Calculated properties

CsKTe [F-43m] by DFT-HSE06 -> formation energy -1.1 eV/atom
intermetallic WNi2Al [P6_3/mmc, no. 194] by SevenNet-0 (machine-learned potential) -> lowest optical phonon at the zone centre (negative if imaginary) 73.70 cm⁻¹
Cs2NaFeCl6 double perovskite [Fm-3m], +2.25% shear strain between [001] and [110] by DFT-HSE06 -> largest spin moment on one atom 4.197 μB, energy relative to the unstrained cell 0.532 meV/atom, shear stress 0.266 GPa [expt.: unstrained Cs2NaFeCl6 (Fm-3m): ordered moment = 3.4 μB (for Fe, 1.5 K, neutron powder diffraction)]
ZrCuGe2 (zirconium copper germanide) [P4/nmm, no. 129] by r2SCAN+rVV10 -> density of states within about 0.2 eV of the Fermi level 0.391 states/eV per atom
MgGa2SiN4 [I-42m] by DFT-r2SCAN (remark: without LO-TO splitting) -> highest zone-center phonon 808 cm-1
Rb2NaInI4 (rubidium sodium indium iodide) [P2/m, no. 10], (100) biaxial strain, ε = +0.75% by DFT-PBEsol -> volume 43 Å³/atom
InGaB4N6 [Cm, no. 8] by DFT-r2SCAN -> electron effective mass 0.44 m_e
HfZr5N2 (hafnium zirconium nitride) [C2, no. 5] by PET-OMat-S (machine-learned potential) -> transverse speed of sound in a polycrystal 2.981 km/s, elastic Debye temperature 376.9 K